{"compound": "cubic Sc2AgIn", "space_group": "Fm-3m", "method": "r2SCAN", "shear modulus [GPa]": 40, "Young's modulus [GPa]": 103}
{"compound": "C15 CaPt2", "space_group": "Fd-3m", "method": "r²SCAN+rVV10", "formation energy [eV/atom]": -1.0}
{"compound": "trigonal Sr4Ta2O9", "space_group": "P-3c1", "method": "HSE06", "theoretical least direct gap [eV]": 5.78}
{"compound": "tetragonal VFe4Co(111) surface", "space_group": "P4/mmm", "method": "r2SCAN", "work function [eV]": 4.3}
{"compound": "triclinic Ba16Sn7CS32", "space_group": "P1", "method": "r²SCAN+rVV10, without spin-orbit coupling, at 300 K", "density-of-states mass of the electrons [mₑ]": 0.55, "density-of-states mass of the holes [mₑ]": 9.80}
{"compound": "monoclinic CuAuIn2Te2Se2", "space_group": "C2", "method": "r²SCAN+rVV10", "net magnetic moment [μB/atom]": 0.0}
{"compound": "NaCd2InTe4", "space_group": "I-42m", "method": "r²SCAN+rVV10", "density [g/cm³]": 5.03, "energy above competing phases [meV/atom]": 27, "cohesive energy [eV/atom]": 2.65}
{"compound": "orthorhombic LiNi2O4", "space_group": "Imma", "method": "r²SCAN+U", "formation energy [eV/atom]": -1.2}
{"compound": "monoclinic InGa2AlO6", "space_group": "C2/c", "method": "r²SCAN+rVV10", "bulk modulus [GPa]": 186}
{"compound": "trigonal Nd2O2Se", "space_group": "P-3m1", "method": "HSE06", "remark": "4f levels left out", "theoretical band gap [eV]": 3.1}
{"compound": "orthorhombic BaErCuS3(011) surface", "space_group": "Cmcm", "method": "r2SCAN", "surface energy [J/m2]": 0.6}
{"compound": "Mg4CdSe5", "space_group": "P3m1", "method": "DD-r²SCANH with spin-orbit coupling", "theoretical band gap [eV]": 3.3}
{"compound": "hexagonal NdNi6Ge4", "space_group": "P-6m2", "system": "magnesium in an interstitial position (Mg(i))", "method": "r2SCAN", "remark": "with one Ni atom pushed out of its site", "voltage for one added Mg atom [V]": -1.21, "volume that one added Mg atom takes up [Å³]": 29.0}
{"compound": "ilmenite-type CaSnO3", "expt.": "band gap 4.4 eV (powder, optical absorption)", "method": "DD-RSH-CAM with spin-orbit coupling", "theoretical band gap [eV]": 6.3}
{"compound": "Zr4Zn2S", "space_group": "C2/m", "method": "r2SCAN", "density [g/cm³]": 6.45, "energy above competing phases [meV/atom]": 33, "cohesive energy [eV/atom]": 4.79, "states at Fermi level [per eV per atom]": 0.87}
{"compound": "9R-BaMnO3", "method": "r2SCAN", "mean linear thermal expansion at 300 K in the full quasi-harmonic approximation by r2SCAN [10⁻⁶/K]": 11.5, "share of the positive part of the expansion at 300 K that modes with a negative Grüneisen parameter cancel, by r2SCAN [%]": 0.00}